Calculated properties

When Hf3N4 (I-43d) is measured, the volume is 10.75 Å³/atom (diffraction). According to MACE-MPA-0 (machine-learned potential), spinel Hf3N4 has a volume of 13.1 Å^3/atom.

According to PBEsol, WMo3 intermetallic in #10 (uniaxially strained by -2.4% along [001]) has a volume of 15.3 Å^3/atom.

In the lab, GaLiO2 (Pna21) shows a volume of 10.75 Å³/atom (diffraction). At the MACE-MPA-0+D3(BJ) (machine-learned potential) level, beta-GaLiO2 shows a volume of 10.9 Å^3/atom.

At the LDA level, CO6Si2 in #5 (at 2 GPa) shows a volume of 9.8 Å^3/atom.

At the SevenNet-0 (machine-learned potential) level, TiNbCo2 intermetallic in #25 shows a volume of 13.9 Å^3/atom.

According to LDA, GeSi7 in #121 has a volume of 20.3 Å^3/atom.

In the lab, unstrained In6Se7 (P21) shows a volume of 25.55 Å³/atom (diffraction). At the r2SCAN level, the indium selenide In6Se7 in #11 (uniaxially strained by +1.6% along [010]) shows a volume of 26.6 Å^3/atom.

At the PBEsol level, Pb2SSe in #166 shows a volume of 27.5 Å^3/atom.

At the PBE level, V2H in C222 shows a volume of 9.9 Å^3/atom.

In the lab, Sb (R-3m) shows a volume of 30.20 Å³/atom (diffraction). At the PBEsol level, rhombohedral Sb shows a volume of 29.8 Å^3/atom.

According to r2SCAN, TaCoCu intermetallic in #74 has a volume of 12.8 Å^3/atom.

According to MACE-MPA-0 (machine-learned potential), HfTaNi6 intermetallic in #187 (biaxial ε_∥ = +2%, (11-20) plane) has a volume of 12.9 Å^3/atom.

At the PET-OMat-S (machine-learned potential) level, the tantalum niobium phosphide TaNbP2 in #44 (biaxial ε_∥ = +1%, (010) plane) shows a volume of 16.2 Å^3/atom.

At the rev-vdW-DF2 level, CdSe2Sn2Te in #5 (C2 configuration, 50% heteroatomic pairs) shows a volume of 28.6 Å^3/atom.

According to vdW-DF, the lanthanum rhodium arsenide LaRh2As2 in #129 (biaxial ε_∥ = +1.5%, (001) plane) has a volume of 20.4 Å^3/atom.

At the PBE level, LaSc4Al2N7 in I4mm shows a volume of 12.0 Å^3/atom.

At the MACE-MPA-0 (machine-learned potential) level, the potassium niobium bismuth oxide K2NbBiO6 in #225 shows a volume of 14.4 Å^3/atom.

At the LDA level, HfWN2 in P-6m2 shows a volume of 10.4 Å^3/atom.

At the PBE level, MgPb intermetallic in #166 shows a volume of 26.9 Å^3/atom.

At the PBE level, the hafnium zirconium nitride Hf3Zr2N5 in #166 (biaxial ε_∥ = +2%, (0001) plane) shows a volume of 12.2 Å^3/atom.

At the MACE-MPA-0 (machine-learned potential) level, the tungsten hafnium oxide WHfO4 in #113 (remark: doubtful: it relaxed to a cell whose proportions differ from the given one's by over 8%) shows a volume of 12.5 Å^3/atom.

According to PBEsol, the strontium zirconium ruthenium oxide Sr2ZrRuO6 in #87 (biaxial ε_∥ = -4.5%, (001) plane) has a volume of 12.1 Å^3/atom.

According to PBE, LuGaYN3 in Imm2 (at 6 GPa) has a volume of 12.4 Å^3/atom.

At the PET-MAD-S 1.6 (machine-learned potential) level, Hf2ZrO6 in P-3m1 (at 5 GPa) shows a volume of 10.6 Å^3/atom.